[WC] GaBP2 (P3m1), (11-20) surface, 5.3 Å film: ionization potential = 5.29 eV
[PET-OMat-S (machine-learned potential)] BaSSe (Cc, no. 9): bulk modulus B = 31 GPa
[GGA-PBEsol] hafnium disulfide, neutral v_Hf in a sheet, calculated in a cell of 36 atoms: work function Φ = 6.49 eV
[GGA-PBEsol] PtGe2 (Pnnm), (100) surface, 11.5 Å film: work function Φ = 4.80 eV
[CHGNet 0.3.0 (machine-learned potential)] Cd2Hg2S3Se(11-20) slab (P3m1, no. 156), 8.5 Å thick: specific surface energy = 0.12 J/m2
[GGA-PBE] C2Cu2MgZr (P4/mmm, no. 123), N_C, x_N = 25%: DOS within ~0.4 eV of EF = 0.416 states/eV per atom
[GGA-PBE] hafnium oxide, slab cut parallel to the (100) plane, about 10 Å thick, with selenium in place of the outermost oxygen: E_vac − E_CBM = 4.72 eV
[vdW-DF-C09] Pd3Ir2PtGe3 (Pm): mean atomic volume = 15.1 Å³ per atom
[rSCAN] GeN4Si2 (Imma, no. 74), neutral H_i, 28-atom supercell, elemental reference states (remark: doubtful: it includes the strain energy of another functional's geometry): E_f = 3.09 eV
[DFT-LDA] ordered Ge2.5Si0.5C (R3m, no. 160): DOS within ~0.4 eV of EF = 0.130 states/eV per atom
[GGA-PBE] magnesium orthosilicate (P-3m1, no. 164), F_O (site 1 of 2), site fraction 1/24 (remark: doubtful: it includes the strain energy of another functional's geometry): substitution energy E_sub = 2.75 eV
[HSEsol] tetradymite-type Bi2Te2Se (R-3m), sheet, 3 layers: E_vac − E_CBM = 4.74 eV
[MACE-MPA-0 (machine-learned potential)] SrCo2As2 (I4/mmm), Pt substituting for Co, 1 in 10: substitution energy E_sub = -0.05 eV
[PBE+D3(BJ)] GaInSSe (R3m, no. 160), two-dimensional crystal, layer count 2: calculated band gap = 1.25 eV
[SevenNet-l3i5 (machine-learned potential)] RhO2 (P42/mnm), neutral H interstitial, 24-atom cell, O-rich: E_f = -0.98 eV
[DFT-LDA] O3Rb2Sn2 (R-3m, no. 166): formation enthalpy = -1.67 eV atom⁻¹
[r2SCAN+rVV10] NiRuSi2Zr(100) slab (I-4m2, no. 119), 3.8 Å thick (remark: doubtful): DOS within ~0.2 eV of EF = 0.387 states/eV per atom
[GGA-PBEsol] rubidium chloride(110) slab (Pm-3m, no. 221), 8.2 Å thick: E_vac − E_CBM = 1.23 eV; vs expt.: RbCl (Fm-3m): electron affinity = 0.5 eV (film, photoelectric yield with synchrotron radiation)
[GGA-PBE] Sr2HfZrO6 (P21/c) (remark: doubtful): directionally averaged hole effective mass (harmonic mean) = 4.937 m_e
[GGA-PBE] Al2Ga3N6Sc (P3m1, no. 156), Sn_Al (site 2 of 2), x_Sn = 16.7%: lattice parameter a = 3.258 angstrom, c = 15.92 angstrom, avg. dopant–NN distance (4 neighbors) = 2.147 angstrom, per-atom volume change ΔV/V0 = 2.870 %
[HSE06@PBE] Na4Nb3O12Ta (Im-3m, no. 229): calculated band gap = 3.71 eV
[GGA-PBE] cuprite (cuprous oxide), (111) slab, 10.0 Å thick: ionization potential = 4.83 eV; vs expt.: ionisation energy = 5.78 eV ((111) face, 90 K, 6 eV laser photoemission)
[PBE+D3] AlGaO3(11-20) slab (R3c, no. 161), 4.9 Å thick: calculated minimum direct band gap = 1.909 eV; vs expt.: AlGaO3 (alloy, R-3c): band gap = 6.45 eV (film, XPS energy-loss onset)
[DFT-LDA] cubic tin telluride(001) slab, 6.3 Å thick: ionization potential = 4.17 eV
[WC] ZrTiSi2 (Pmn21), (100) surface, 5.6 Å film: work function Φ = 3.69 eV
[GGA-PBEsol] CN3Zr4(010) slab (C2/m, no. 12), 4.8 Å thick: calculated band gap = 0.00 eV
[GGA-PBEsol] AsBaFe2P(100) slab (I4mm, no. 107), 5.8 Å thick (remark: doubtful): mean nearest-neighbour (NN) spacing = 2.393 angstrom, z_max − z_min of the slab's atomic positions = 4.302 angstrom, smallest interatomic separation = 2.087 angstrom
[GGA-PBE] zinc-blende cadmium sulfide: mean atomic volume = 26.2 Å³ per atom; vs expt.: volume = 24.81 Å³/atom (diffraction)
[GGA-PBEsol] NiPd, slab cut parallel to the (110) plane, ~9 Å thick ({100} of the parent cubic lattice), outermost Pd replaced by Pt: DOS within ~0.2 eV of EF = 1.622 states/eV per atom, spin polarization P close to the Fermi level = -63.42 %, highest spin moment of any atom = 0.838 Bohr magnetons
[GGA-PBE] AsGa2N(11-20) slab (R3m, no. 160), 5.4 Å thick: ionization potential = 4.93 eV
[GGA-PBEsol] AlAsGaSb (Pmm2, no. 25): lattice parameter a = 4.179 angstrom, lattice constant b = 4.179 angstrom, c = 5.909 angstrom
[PET-OMAD-S (machine-learned potential)] rutile zinc fluoride(110) slab, 13.6 Å thick: specific surface energy = 0.47 J/m2